crystal, space group, case, theory, result, measured
calcium disilicide, P4_332, -, DFT-PBEsol, volume 21.0 Å³/atom, CaSi2 (P-3m1): volume = 22.25 Å³/atom (diffraction)
Ge1 S1 Sn1 Te1, R3m, strained +1.8% in shear between [11-20] and [0001], PET-OMAD-S (machine-learned potential), energy relative to the unstrained cell 0.806 meV/atom; shear stress 0.579 GPa, -